Calculated properties

r²SCAN run on Nb5V4S [Amm2] finished: energy of formation = -0.2 eV/atom
r2SCAN+rVV10 run on LaSbSe [P4/nmm] finished: energy of formation = -1.8 eV/atom
r2SCAN+rVV10 run on O6ThTi2 [#12] finished: energy of formation = -3.7 eV/atom; vs experimental value: formation enthalpy -3097 kJ/mol (298 K, oxide melt drop solution calorimetry)
r2SCAN+rVV10 run on KNaLi12S7 [P4/nmm] finished: energy of formation = -1.5 eV/atom
r²SCAN run on O4Pt2Ra [#2] finished: energy of formation = -1.4 eV/atom
r2SCAN+rVV10 run on B2Co3Lu [#191] finished: energy of formation = -0.5 eV/atom
r2SCAN+rVV10 run on BeLaSi3Th [#44] finished: energy of formation = -0.7 eV/atom
r²SCAN run on SrAg2 [P6/mmm] finished: energy of formation = -0.3 eV/atom
r²SCAN run on LaThB2N2 [P21/m] finished: energy of formation = -1.3 eV/atom
r²SCAN run on SnF2 [Pna21] finished: energy of formation = -2.4 eV/atom; vs experimental value: SnF2 (monoclinic, C2/c): formation enthalpy -649 kJ/mol
r2SCAN+rVV10 run on B2O13Si5 [#5] finished: energy of formation = -2.9 eV/atom
r²SCAN run on Li2S [#129] finished: energy of formation = -1.4 eV/atom; vs experimental value: Li2S (cubic, Fm-3m): formation enthalpy -447 kJ/mol, or -1.54 eV/atom
r²SCAN run on GeTiV [#139] finished: energy of formation = -0.6 eV/atom
BEEF-vdW run on BeSiYb [#194] finished: energy of formation = -0.4 eV/atom
r2SCAN+rVV10 run on TlCrSnS4 [Pm] finished: energy of formation = -0.7 eV/atom
r2SCAN+rVV10 run on Cs2LiO4V [#36] finished: energy of formation = -2.5 eV/atom
r²SCAN run on Sc(ClO2)3 [R32] finished: energy of formation = -0.7 eV/atom
r²SCAN run on Th2NiP [Amm2] finished: energy of formation = -0.9 eV/atom
r²SCAN run on CsCl-type ScZn finished: energy of formation = -0.4 eV/atom; vs experimental value: formation enthalpy -83 kJ/mol (298 K, high-temperature direct synthesis calorimetry)
r2SCAN+rVV10 run on ClF5Hg3P [#8] finished: energy of formation = -1.8 eV/atom
r2SCAN+rVV10 run on I3Sc [#193] finished: energy of formation = -1.4 eV/atom; vs experimental value: I3Sc (R-3): formation enthalpy -531.7 kJ/mol (298 K)
r2SCAN+rVV10 run on BF6H2Na [#5] finished: energy of formation = -2.6 eV/atom
r2SCAN+rVV10 run on Hg2O2Sr [#12] finished: energy of formation = -1.5 eV/atom
r2SCAN+rVV10 run on TlSnF3 [P4/nmm] finished: energy of formation = -2.2 eV/atom
r2SCAN+rVV10 run on K2LiBP2 [P21/c] finished: energy of formation = -0.5 eV/atom
r2SCAN+rVV10 run on MoNNa3O3 [#8] finished: energy of formation = -1.7 eV/atom
r2SCAN+rVV10 run on Be2GeSiZr2 [#187] finished: energy of formation = -0.8 eV/atom
r²SCAN run on CaPtSr [#62] finished: energy of formation = -0.8 eV/atom
r2SCAN+rVV10 run on TiCuSb [F-43m] finished: energy of formation = -0.1 eV/atom
r2SCAN+rVV10 run on AgBiLi2Se3 [#2] finished: energy of formation = -0.7 eV/atom
r²SCAN run on CIn7Nb2 [#166] finished: energy of formation = -0.2 eV/atom
r2SCAN+rVV10 run on Ag2Br6Sn [#162] finished: energy of formation = -0.6 eV/atom